NaV$_{2}$Se$_{3}$S in Pm, No. 6
functional: HSE
computed energy gap: 0.30 eV

Ti$_{3}$Si in I$\bar{4}$, No. 82
functional: r²SCAN
average Ti Bader charge: 0.74 e
average Si Bader charge: -2.23 e

SrYPd$_{10}$ in Pmmm, No. 47
functional: r²SCAN
real part of the dielectric function at 633 nm: -8.4
Im(ε) at 633 nm: 20

Co$_{2}$PdGa$_{3}$ in P4/mmm, No. 123
functional: r²SCAN
E$_{form}$: -0.30 eV per atom

DyRu2Si2 in I4/mmm
functional: r²SCAN
abs. cross section per particle volume (small sphere in water, 400–700 nm): 18 μm²/μm³
abs. cross section per particle volume (small sphere in water, 700–1350 nm): 8.4 μm²/μm³

LiCeO$_{2}$ in P2$_{1}$/c, No. 14
functional: r2SCAN+U
energy separation between the spin-up and spin-down valence band maxima: 2.73 eV
E$_{CBM}$(opposite spin) − E$_{CBM}$: 0.30 eV

bismuth titanate (Bi$_{4}$Ti$_{3}$O$_{12}$) in Aea2, No. 41
functional: HSE
computed energy gap: 3.87 eV
experiment: band gap 3.33 eV (orthorhombic layered perovskite (Aurivillius), powder, UV-vis diffuse reflectance spectroscopy)

La$_{4}$Sb$_{2}$O in I4/mmm, No. 139
functional: r2SCAN+rVV10
abs. cross section per particle volume (small sphere in water, 400–700 nm): 17 μm²/μm³
abs. cross section per particle volume (small sphere in water, 700–1350 nm): 12 μm²/μm³

Cs3GaPu2Br9 in P-3m1
functional: r2SCAN+rVV10
volume per atom: 39.5 A^3/atom

La$_{2}$HfVN$_{5}$ in Cmc2$_{1}$, No. 36
functional: r²SCAN
electron effective mass m*: 0.61 m_0

Ca2MgCu4 in I4/mcm
functional: r²SCAN
lightness in the CIE L*a*b* color space: 83
colour parameter a*: -1
b* value: 7
CIELAB chroma C*: 7

FrFeCr2O8 in P-3
functional: r2SCAN+U shifted to the HSE06 gap
static refractive index n(0): 2.05
ε$_{∞}$: 4.20
n(589 nm): 2.16
Δn (long-wavelength limit): 0.010
birefringence at a wavelength of 589 nm: 0.023
Abbe's number: 12

CsPu$_{2}$Br$_{6}$ in C2/m, No. 12
functional: HSE
computed energy gap: 0.56 eV

CaNi$_{4}$As$_{3}$ in P4/mmm, No. 123
functional: r²SCAN
intensity reflection coefficient at 450 nm: 41 %
intensity reflection coefficient at 550 nm: 45 %
intensity reflection coefficient at 633 nm: 49 %
intensity reflection coefficient at 650 nm: 50 %

C3H9Cl4SSb in C2/c
functional: r2SCAN+rVV10
C$_{11}$: 23.6 GPa
C$_{12}$: 13.7 GPa
C$_{13}$: 8.3 GPa
C$_{22}$: 19.5 GPa
C$_{23}$: 11.3 GPa
C$_{33}$: 19.2 GPa

KTe2F9 in P-1
functional: r2SCAN+rVV10
main component V$_{zz}$ of the EFG tensor at K: 1.14 ×10²¹ V/m²
asymmetry parameter η of the K EFG tensor: 0.98
magnitude of e²qQ/h at the K site: 1.66 MHz
highest ν$_{NQR}$(K): 0.952 MHz